Within PBEsol, trigonal HfNbAlC in P-3m1, No. 164 is found to have a formation energy from the elements of -0.7 eV atom⁻¹.

orthorhombic TaW3 in Ama2, No. 40 (+2.25% uniaxial strain along [001]) was studied in PBE, where its volume per atom equals 17 Å³/atom.

Within rev-vdW-DF2, orthorhombic Al3B5N8 in Pmm2, No. 25 (at 1 GPa) is found to have a unit cell dimension a of 2.701 Å, a length of lattice vector b of 6.113 Å, a lattice constant c of 9.687 Å, a D_calc of 2.564 g/cc and an average nearest-neighbor distance of 1.524 Å.

Within PBE, tetragonal Fe2Pt3Ni3 in P-4m2, No. 115 is found to have an electronic DOS in a window of about ±0.2 eV centered on the Fermi energy of 0.860 states/eV per atom, a spin polarisation of the electronic states near the Fermi level of -58.56 % and a largest single-site spin moment (m_max) of 3.095 μ_B.

monoclinic ordered Ge0.75Si0.25 in Cm, No. 8 (+3% biaxial strain in the (001) plane) was studied in LDA, where its volume per atom equals 22 Å³/atom.

A sheet of SnSb2Te4 (+3% uniaxial strain in its plane, at right angles to a shortest lattice vector) was studied in PBEsol, where its ionisation energy equals 4.9 eV.

orthorhombic Au6GaSb in Pmm2, No. 25 was studied in PBEsol, where its volume per atom equals 18 Å³/atom.

triclinic Se5S in P1, No. 1 (+2% uniaxial strain along [001]) was studied in GLLB-SC, where its hole effective mass m_h* harmonically averaged over directions equals 0.498 m0.

Within PBE, tetragonal Cu3VO4 in I-42m, No. 121 (at 2 GPa) is found to have a dilatation ΔV/V of -1.627 %.

Within PBEsol+D3, monoclinic InAlGaN3 in Cm, No. 8 is found to have an electron effective mass of 0.15 m0.

Within r2SCAN, cubic NaH in Fm-3m, No. 225 (-1% biaxial strain in the (001) plane) is found to have a theoretical lowest direct bandgap of 5.298 eV.

orthorhombic CrAlO2Cl2 in Pmm2, No. 25 (+3% uniaxial strain along [010]) was studied in rev-vdW-DF2, where its electron effective mass equals 1.17 m0.

Within PBEsol, Ba3WO6 in R-3 (+1.6% biaxial strain in the (0001) plane, other dimensions held) (remark: doubtful) is found to have a hole effective mass m_h* harmonically averaged over directions of 4.266 m0.

Within r2SCAN, rhombohedral SnSTe in R3m, No. 160 is found to have a formation energy from the elements of 0.0 eV atom⁻¹.

Within PBEsol, orthorhombic Ba2ZrTiO6 in Amm2, No. 38 (+3% biaxial strain in the (001) plane) is found to have a theoretical lowest direct bandgap of 2.893 eV.

Within PBE, cubic Cu2S in Pn-3m, No. 224 is found to have a theoretical lowest direct bandgap of 1.526 eV. Measurements on Cu2S (monoclinic low chalcocite, P21/c) find a smallest direct gap of 1.28 eV (nanostructure, film, UV-visible reflectance).